First-principles data

Calculations on a nanosheet of ZnBi2Te4 (space group No. 166) (1 monolayer) with PW91 yield an electron affinity (EA) of 4.49 eV. Calculations on nickel(II) orthosilicate spinel with DFT-LDA (remark: doubtful) yield a ΔE_f of -1.73 eV per atom. In experiments on it, the formation enthalpy is -1390 kJ/mol (powder, 298.15 K). With DFT (PBE), we obtain for the ordered Ga0.5Al0.5P0.5Sb0.5 (11-20) surface (space group No. 156) (6.2 Å thick layer) a VBM depth below vacuum of 5.05 eV. With DFT (PBEsol), we obtain for the (001) surface of Ta (space group Im-3m) (10.0 Å film) a workfunction of 3.89 eV. In the lab, it shows a work function of 4.15 eV (single crystal, (001) face).